orthorhombic B2 Mo4 Si1 Tc1 (Amm2, no. 38) | r2SCAN | cell volume per atom 12 Å^3/atom
orthorhombic cadmium tin oxide (CdSn₂O₅) (Cmcm, no. 63), wavelength: 355, thickness: 2000, diameter: 80, bias: 5, gap: HSE06, bands: semilocal, shift: 0.15 | a photodiode's simulation (drift-diffusion from r2SCAN and HSE06, with an input set by hand) (remark: with an input set by hand) | photodiode cut-off frequency 6.21 GHz | quantum efficiency at a wavelength of 355 nm 99 % | η × f_3dB 6.14 GHz | saturation current density J_sat 590.1 A/cm²
Tb4YN3 (R-3m) | r2SCAN | ΔH_f -1.4 eV/atom
tetragonal hafnium titanium oxide (HfTiO₄) (I4₁/a, no. 88) | r2SCAN | mass density 7.60 g/cm³ | formation energy ΔE_cp relative to the most competing phases 19 meV per atom | cohesive energy of the solid 7.29 eV/atom [experiment: HfTiO4 (Pbcn): density 7.21 g/cm³]
cubic lithium phosphide (Li₃P) (Pm3̄n, no. 223) | r2SCAN+rVV10, Reuss's bound at 300 K | bulk modulus in the Reuss approximation at T = 300 K from the r2SCAN meta-GGA 40.5 GPa [experiment: Li3P (hexagonal Na3As-type, P63/mmc): bulk modulus 30 GPa (powder, 300 K, XRD pressure-volume data)]
rhombohedral In2 Sb4 Te1 (R3̄m, no. 166) | r2SCAN, from the optical spectrum | intraband plasma frequency 2.91 eV
hexagonal thulium chromium sulfide (TmCrS₃) (P6₃22, no. 182) | r2SCAN | mass density 5.06 g/cm³ | formation energy ΔE_cp relative to the most competing phases 41 meV per atom
tetragonal Au1 Be5 Cu9 S20 Si5 (I4̄, no. 82) | r2SCAN | mass density 3.95 g/cm³ | formation energy ΔE_cp relative to the most competing phases 23 meV per atom | cohesive energy of the solid 4.20 eV/atom
B2 FeCo | r2SCAN | site magnetic moment (max.) 3.09 μ_B | μ_0M_s 2.46 T | spin polarization ratio at the Fermi energy (absolute value) 17 % | energetic preference for ferromagnetism over the lowest-lying alternative ordering 339 meV per magnetic atom [experiment: ordered moment 3 μB (B2, for Fe, ordered alloy, approximate value, polarised neutron diffraction), saturation magnetisation 2.433 T (wairauite)]
Fe7Ru2Si9 (P-3m1), spin-orbit: if heavy | r2SCAN with the coupling to phonons | electronic heat capacity coefficient calculated with r2SCAN, after any correction for spin-orbit interaction 4.06 mJ/(mol K²)
monoclinic potassium manganese zirconium fluoride (KMnZrF₇) (C2/m, no. 12) | r2SCAN+U+rVV10 | ΔH_f -3.6 eV/atom
orthorhombic La3 P1 S2 (Immm, no. 71) | r2SCAN | cell volume per atom 26 Å^3/atom
monoclinic Ge1 In1 Te2 (P2₁/c, no. 14), (111) surface | r2SCAN+rVV10 (remark: perhaps lowered by a distortion) | surface formation energy 0.3 J m-2
SnAs3 (Pnnm) | HSE06 | computed energy band gap 0.9 eV
orthorhombic zinc antimonide (ZnSb₂) (Pna2₁, no. 33), (310) surface | r2SCAN+rVV10 (remark: may be polar) | surface formation energy 0.6 J m-2
anatase (TiO₂) | HSE06+D3 | ΔH_f -3.2 eV/atom [experiment: formation enthalpy -940 kJ/mol (anatase, 298 K)]